Simulation summary

[revPBE+D3] B19 TiPt (Pmma): lattice constant a = 4.543 Å, lattice constant b = 2.723 Å, lattice constant c = 4.780 Å; vs measured: a = 4.59 Å (powder, X-ray diffraction, on the paper's own axes)
[r²SCAN0] rock-salt AgBr (Fm-3m): lattice constant a = 5.799 Å; vs measured: a = 5.76 Å
[vdW-DF3-opt2] SrMn2As2 (P-3m1, No. 164): lattice constant a = 4.172 Å, lattice constant c = 7.206 Å; vs measured: a = 4.29, c = 7.24 Å (trigonal, corrugated honeycomb Mn layers, single crystal, 5 K, single-crystal neutron diffraction)
[HSE06] Na2B8O13 (P2_1/c, No. 14): lattice constant a = 8.542 Å, lattice constant b = 17.918 Å, lattice constant c = 6.564 Å, cell angle β = 94.44 degrees
[LAK] Fe3Si (Fm-3m, No. 225): lattice constant a = 5.761 Å; vs measured: a = 5.655 Å (BiF3 type (D03))
[RPBE] hexagonal CdSe: lattice constant a = 4.445 Å, lattice constant c = 7.254 Å; vs measured: a = 4.3, c = 7.007 Å (wurtzite)
[RPBE] β-GaS (P63/mmc) (remark: it relaxed far from the starting structure): lattice constant a = 3.676 Å, lattice constant c = 19.245 Å; vs measured: a = 3.59 Å
[LDA] V5Ge3 (I4/mcm, No. 140): lattice constant a = 9.384 Å, lattice constant c = 4.732 Å; vs measured: a = 9.55, c = 4.83 Å (W5Si3 type)
[LDA] K3NaSn3Se8 (P4/nbm): lattice constant a = 7.885 Å, lattice constant c = 13.492 Å
[rev-vdW-DF2] CoF2 (P4_2/mnm, No. 136): lattice constant a = 4.680 Å, lattice constant c = 3.202 Å; vs measured: a = 4.71, c = 3.2 Å (C4 (rutile) type)
[RPBE] HoRh (Pm-3m, No. 221): lattice constant a = 3.441 Å; vs measured: a = 3.387 Å (CsCl type)
[revPBE+D3] B2 PdAl: lattice constant a = 3.017 Å; vs measured: a = 3.046 Å (CsCl type (B2), high-temperature form, X-ray diffraction)
[rVV10] chalcopyrite CuInSe2 (I-42d, No. 122): lattice constant a = 5.903 Å, lattice constant c = 11.890 Å; vs measured: a = 5.781, c = 11.61 Å (chalcopyrite)
[PBE+D3] AuCl3 (P21/c): lattice constant a = 6.481 Å, lattice constant b = 11.033 Å, lattice constant c = 6.551 Å, cell angle β = 114.36 degrees; vs measured: a = 6.57, b = 11.04, c = 6.44 Å (X-ray cell quoted from Acta Cryst. 11, on the paper's own axes)
[LAK] B20 MnSi: lattice constant a = 4.610 Å; vs measured: a = 4.557 Å (cubic)
[HSE06] KInSe2 (C2/c): lattice constant a = 11.578 Å, lattice constant b = 11.586 Å, lattice constant c = 15.778 Å, cell angle β = 99.53 degrees
[PBEsol] WOF4 (P-1, No. 2) (remark: it relaxed far from the starting structure): lattice constant a = 5.788 Å, lattice constant b = 9.097 Å, lattice constant c = 9.161 Å, cell angle α = 110.72 degrees, cell angle β = 91.56 degrees, cell angle γ = 91.04 degrees
[r²SCAN0] NaInSe2 (R-3m, No. 166): lattice constant a = 3.975 Å, lattice constant c = 20.799 Å; vs measured: a = 3.972, c = 20.89 Å (diffraction)
[RPBE] In6S7 (P2_1/m, No. 11): lattice constant a = 9.399 Å, lattice constant b = 3.992 Å, lattice constant c = 18.062 Å, cell angle β = 102.55 degrees; vs measured: a = 9.088 Å (on the paper's own axes)
[r²SCAN+D4] L12 YPt3: lattice constant a = 4.084 Å; vs measured: a = 4.069 Å (X-ray diffraction)
[rVV10] Rh2Si (Pnma, No. 62): lattice constant a = 5.565 Å, lattice constant b = 3.979 Å, lattice constant c = 7.456 Å; vs measured: a = 5.41, b = 3.93, c = 7.38 Å (X-ray diffraction, on the paper's own axes)
[optB88-vdW] half-Heusler LuPtBi (F-43m, No. 216): lattice constant a = 6.668 Å; vs measured: a = 6.586 Å (295 K, powder X-ray diffraction refinement)
[PBE+U] BaMnO3 (P6_3mc, No. 186): lattice constant a = 5.775 Å, lattice constant c = 4.960 Å; vs measured: a = 5.672 Å (α, BaNiO3 type, X-ray diffraction)
[vdW-DF3-opt2] RuGa2 (Fddd): lattice constant a = 4.756 Å, lattice constant b = 8.226 Å, lattice constant c = 8.713 Å; vs measured: a = 8.19, c = 8.712 Å (orthorhombic TiSi2 type, ceramic, powder XRD, on the paper's own axes)
[revPBE] beta-Ga2O3 (C2/m): lattice constant a = 12.560 Å, lattice constant b = 3.102 Å, lattice constant c = 5.914 Å, cell angle β = 103.68 degrees; vs measured: a = 4.982, c = 13.433 Å (298 K, on the paper's own axes)
[r²SCANh] monoclinic ThC2: lattice constant a = 6.774 Å, lattice constant b = 4.200 Å, lattice constant c = 6.760 Å, cell angle β = 102.78 degrees; vs measured: a = 6.691, b = 4.231, c = 6.744 Å (monoclinic C2/c, powder, on the paper's own axes)
[PBE] CuAs2O4 (P42/mbc): lattice constant a = 9.164 Å, lattice constant c = 5.645 Å; vs measured: a = 8.57 Å (trippkeite, X-ray powder diffraction)
[MS2] C15 LaPt2 (Fd-3m): lattice constant a = 7.742 Å; vs measured: a = 7.774 Å (diffraction)
[PBE+D3] BaNiF4 (Cmc2_1, No. 36): lattice constant a = 4.182 Å, lattice constant b = 14.606 Å, lattice constant c = 5.823 Å; vs measured: a = 4.14 Å (on the paper's own axes)
[BLYP] ICl (P2_1/c, No. 14) (remark: it relaxed far from the starting structure): lattice constant a = 18.924 Å, lattice constant b = 10.387 Å, lattice constant c = 12.169 Å, cell angle β = 99.26 degrees
[HSE06] K2WO4 (C2/m, No. 12): lattice constant a = 12.460 Å, lattice constant b = 6.201 Å, lattice constant c = 7.614 Å, cell angle β = 116.23 degrees; vs measured: a = 12.39, b = 6.105, c = 7.56 Å (crystal structure determination, on the paper's own axes)
[r²SCAN+rVV10] YbAs (Fm-3m): lattice constant a = 5.746 Å; vs measured: a = 5.698 Å (NaCl type)